We ran DFT-PBEsol on YGa2 [P6/mmm, No. 191] and found that its average volume per atom is 20 Å^3/atom. In experiments on it, the volume is 21.05 Å³/atom (diffraction).
When CsCl-type MgAu is calculated with WC, the average volume per atom is 17 Å^3/atom. Measurements on it find a volume of 17.31 Å³/atom (diffraction).
We ran DFT-PBEsol on Ti2Li [P63/mmc, No. 194] and found that its average volume per atom is 16 Å^3/atom.
We ran DFT-PBE on TaNbC2 [P-4m2] and found that its average volume per atom is 14 Å^3/atom.
We ran DFT-PBE on hcp Re [P63/mmc] (-1.2% biaxial strain in the (0001) plane) and found that its average volume per atom is 15 Å^3/atom. In the lab, unstrained Re (P63/mmc) shows a volume of 14.71 Å³/atom (diffraction).
When BAl2N3 [P-3m1, No. 164] is calculated with DFT-PBEsol, the average volume per atom is 7 Å^3/atom.
We ran DFT-PBEsol on Nb2CP MAX phase and found that its average volume per atom is 13 Å^3/atom.
When ZrTiC [R3m, No. 160] is calculated with DFT-PBEsol, the average volume per atom is 15 Å^3/atom.